DFT results

| formula | space group | measured | theory | volume [Å³ per atom] |
|---|---|---|---|---|
| B1 Li2 Pt3 | P4_332, cubic | volume 12.84 Å³/atom (diffraction) | HSEsol | 13 |
| Bi4 Pb7 Se13 | C2/m, monoclinic | volume 28.80 Å³/atom (300 K, diffraction) | r2SCANh | 30 |
| yellow-phase caesium tin iodide | - | volume 43.59 Å³/atom (300 K, diffraction) | rVV10 | 44 |
| L12-ordered Mn3Ir | - | - | LAK | 15 |